DFT results

We ran r2SCAN+SOC on the CuMg5Rh6 (0 0 1) surface (Immm) (6.5 Å film) and found that its density of states N(E) averaged over approximately E_F ± 0.2 eV is 1.172 states/eV per atom.
We ran GGA-PBEsol on ferroelectric LiTaO3 (R3c) and found that its a-axis length is 5.139 Å and its unit cell dimension c is 13.77 Å. In experiments on it, a = 5.153, c = 13.767 Å (powder XRD).